crystal	symmetry	case	theory	result	expt.
Mg$_{3}$Al$_{2}$Si$_{3}$O$_{12}$ garnet	-	-	revPBE+D3	V/N 9 Å³/atom	volume 9.40 Å³/atom (diffraction)
scheelite-type BaWO4	I41/a	-	revTPSS	unit-cell parameter a 5.655 Å; c 12.690 Å	a = 5.614, c = 12.715 Å (scheelite, 303 K, X-ray powder diffraction)
PdCrO$_{2}$	R$\bar{3}$m	-	r²SCAN, Reuss's bound, as under hydrostatic pressure	incompressibility 177 GPa	-
Nb3Au	Pm-3n	-	BEEF-vdW	longitudinal sound velocity 4.85 km s⁻¹; S-wave velocity V$_{S}$ 2.33 km s⁻¹; Debye temperature 289 K	Debye temperature 253 K (by calorimetry)
Pb$_{2}$(VO)$_{3}$(SeO$_{3}$)$_{5}$	Pnma	-	hybrid DFT (HSE06)	unit-cell parameter a 17.319 Å; length of lattice vector b 10.759 Å; c 9.102 Å	a = 17.013, b = 10.71, c = 9.059 Å (293 K, diffraction, on the paper's own axes)
Cs$_{2}$KMnF$_{6}$	Fm$\bar{3}$m	-	PBE+D3	magnetization M 0.4 μB per atom	-
Pb$_{4}$(BO$_{3}$)$_{2}$(SO$_{4}$)	P2$_{1}$/c	r2SCAN-optimized structure	G0W0 from r²SCAN, plus r²SCAN's shift by spin-orbit coupling	theoretical direct band gap 4.89 eV	band gap 4.03 eV (monoclinic)
Pd2ZrIn	Fm-3m	-	LAK	V/N 19 Å³/atom	-